We ran r2SCAN+rVV10 on Ba$_{4}$GeSiAs$_{8}$ in I$\bar{4}$ and found that its volume per atom is 29.0 Å³/atom.

When zinc carbodiimide (ZnCN$_{2}$) in P4$_{2}$/mmc is calculated with r²SCAN, the volume per atom is 12.9 Å³/atom. In experiments on ZnCN2 (I-42d), the volume is 13.16 Å³/atom (293 K, diffraction).

We ran r²SCAN on Pd$_{2}$AgSe in Cmcm and found that its volume per atom is 16.8 Å³/atom.

We ran r²SCAN on K$_{3}$Cu$_{3}$Nb$_{2}$O$_{2}$Te$_{6}$ in I2$_{1}$3 and found that its volume per atom is 30.4 Å³/atom.